Calculated properties

M06-2X gives ScAlPAs in P3m1 a calculated E$_g$ of 4.23 eV.
LAK predicts that ordered Ga$_{0.25}$Al$_{0.75}$P$_{0.25}$As$_{0.75}$ in Cm has a calculated E$_g$ of 2.11 eV.
DFT (PBEsol) gives rock-salt InSe in Fm-3m a near-Fermi-level density of states (DOS, window half-width ≈ 0.2 eV) of 0.479 states/eV per atom and a ⟨v$_F$⟩ of 8.871 10⁵ m/s.
DFT (r2SCAN) gives LaLi$_2$InO$_4$ in P$\bar{3}$m1 a formation energy of -2.28 eV/atom.
WC gives KRbHgTe in F$\bar{4}$3m a V/N of 36.1 Å3/atom.
DFT (PBEsol) predicts that RhCu$_2$Al$_4$ in Cmmm has a V/N of 14.2 Å3/atom.
rSCAN gives AcAg2BSe2S2 in C2 (remark: doubtful: it includes the strain energy of another functional's geometry) an enthalpy of mixing ΔH$_{mix}$ from the I222 end members AcAg$_2$BS$_4$ and AcAg$_2$BSe$_4$ of 4.131 meV/atom.
hybrid DFT (HSE06) predicts that Au2Cu2InSn in I4mm has a near-Fermi-level density of states (DOS, window half-width ≈ 0.2 eV) of 0.238 states/eV per atom.
DFT-LDA gives Nb$_4$Rh$_4$Sn$_3$Sb in P$\bar{4}$3m ((111) biaxial strain, ε = -1%) a calculated E$_g$ of 0.00 eV.
DFT (r2SCAN) gives CdGaAlSe$_3$Te in P1 (in the CdInAlSe$_3$Te lattice) (remark: without LO-TO splitting) a highest-frequency Γ mode without LO–TO splitting of 343 cm-1.
BEEF-vdW predicts that TiCoSi in P4/nmm has a lowest optical phonon frequency at Γ (imaginary shown as negative) of 163.6 cm-1.
DFT-LDA predicts that Ba$_2$BiNbO$_6$ in R$\bar{3}$ (remark: doubtful: it includes the strain energy of another functional's geometry) has a formation energy of -2.81 eV/atom.
PET-OMat-S (machine-learned potential) predicts that TiNbNi$_2$Zn$_2$ in P$\bar{3}$m1 (+1% uniaxial strain parallel to [1$\bar{1}$00]) has a lowest optical phonon frequency at Γ (imaginary shown as negative) of 89.93 cm-1.
DFT (PBEsol) predicts that Hf$_3$Cu$_2$ in I4/mmm (pressure: 4 GPa) has a lowest optical phonon frequency at Γ (imaginary shown as negative) of 88.56 cm-1.
PET-MAD-S 1.6 (machine-learned potential) predicts that ordered Ba$_{0.25}$Sr$_{0.75}$Sn$_{0.25}$Ge$_{0.75}$ in Pmm2 has a V/N of 31.5 Å3/atom.
Experiment gives NdCuSi (P63/mmc) a volume of 20.01 Å³/atom (diffraction). DFT (PBEsol) gives NdCuSi in P63/mmc a V/N of 19.5 Å3/atom.